monoclinic Li2ZrF6 (P21/c): theory against experiment

### Volume
| source | value | notes |
|---|---|---|
| DFT-r2SCAN | 10.57 Å³/atom | calculated |
| expt. | 10.71 Å³/atom | 293 K, diffraction |